Calculations on NiAl2S4 (space group C2/m) with PBEsol yield a net moment of 0.00 μB per atom. Calculations on Co₂Cu₇Sn₃ (space group #44) with HISS yield a net moment of 0.32 μB per atom. With PBEsol, we obtain for Fe2PtNi3 (space group P4/mmm) (-2.4% biaxial strain in the (001) plane, other dimensions held) a net moment of 1.17 μB per atom. With PBEsol+U, we obtain for NdCu2BiO2Se2 (space group P4mm) a net moment of 0.38 μB per atom. With PBEsol, we obtain for Ti₃MoSe₆ (space group #148) (at the lattice parameters of Zr₃MoSe₆) a net moment of 0.09 μB per atom. With PBEsol, we obtain for BaMoSe3 (space group P63/mmc) (at 3 GPa) a net moment of 0.25 μB per atom. Calculations on MnAu₉Cu₂ (space group #123) with OFR2 yield a net moment of 0.37 μB per atom. Calculations on Mn₃Co₂PtNi₂ (space group #42) (-1.2% (001) biaxial strain) with HSEsol (remark: doubtful: the run may have ended in a false, metastable or unconverged electronic or spin state) yield a net moment of 0.00 μB per atom. With HSE06, we obtain for MnPb₃S₂Te₂ (space group #166) a net moment of 0.62 μB per atom. Calculations on Gd₄Fe₃CoSi₄ (space group #121) with PBEsol yield a net moment of 2.41 μB per atom. Calculations on CaRuO₄ (space group #141) (-2% (001) biaxial strain) with HSE06 yield a net moment of 0.00 μB per atom. Calculations on W₂MoVTe₈ (space group #156) (+1.5% (0001) biaxial strain) with LDA yield a net moment of 0.06 μB per atom. As measured, TiCo2Al (Fm-3m) has a saturation moment per atom of 0.177 μB (at 4.2 or 5 K). With r2SCAN+SOC, we obtain for Heusler TiCo₂Al a net moment of 0.25 μB per atom. Calculations on V₉W₄ (space group #166) with PBEsol yield a net moment of 0.04 μB per atom. With r2SCAN, we obtain for CoAg₂Ni₆Cu₆ (space group #42) (at 2 gigapascals) a net moment of 0.37 μB per atom. Calculations on Cr6FeNi5 (space group Immm) with SCAN+rVV10 yield a net moment of 1.82 μB per atom. With PBEsol, we obtain for NbCrTi₄Si₂C₈ (space group #6) a net moment of 0.11 μB per atom. Calculations on PuNTe (space group #129) (+3% (001) biaxial strain) with PBEsol yield a net moment of 1.16 μB per atom. With r2SCAN, we obtain for MnAgCu₂ (space group #166) a net moment of 0.00 μB per atom. Calculations on MnAs₂O₆ (space group #162) (two-up, one-down spin sequence) with PBE0 yield a net moment of 0.19 μB per atom. With r2SCAN, we obtain for Fe3Ru4Si (space group I4/mmm) a net moment of 0.00 μB per atom. With LDA, we obtain for Ba3Cr2O8 (space group R-3m) (+2.25% biaxial strain in the (10-10) plane, other dimensions held) a net moment of 0.15 μB per atom. With r2SCAN, we obtain for VMnPt₄Al₂ (space group #99) a net moment of 0.00 μB per atom. Calculations on CrPt3S8 (space group C2/m) with vdW-DF-cx yield a net moment of 0.21 μB per atom. With r2SCAN, we obtain for Sr₃Fe₂O₅ (space group #65) a net moment of 0.75 μB per atom. With r2SCAN, we obtain for C₄H₁₂Cl₂CoN₂₀ (space group #104) (at 4 gigapascals) a net moment of 0.03 μB per atom. As measured, NaCrSe2 (R-3m) at ambient pressure has a saturation moment per atom of 0.75 μB (single crystal, in a saturating field, 2 K, SQUID magnetometry). Calculations on NaCrSe₂ (space group #164) (at 1.5 gigapascals) with PBEsol yield a net moment of 0.75 μB per atom. Calculations on MoBr₄ (space group #12) (uniaxially strained by +1.6% along [001]) with HSE06 yield a net moment of 0.20 μB per atom. With r2SCAN, we obtain for Fe₂Si (space group #164) (uniaxially strained by +1.6% along [0001]) (remark: doubtful) a net moment of 0.67 μB per atom. With PBEsol+SOC, we obtain for CaMn₂As₂ (space group #129) (remark: not the ground state) a net moment of 1.43 μB per atom. Calculations on AlB2-type CrB₂ (+2% (0001) biaxial strain) with PBEsol yield a net moment of 0.10 μB per atom. Calculations on Nb2CoAl4 (space group Cm) (spins alternating (110) planes) with r2SCAN yield a net moment of 0.00 μB per atom.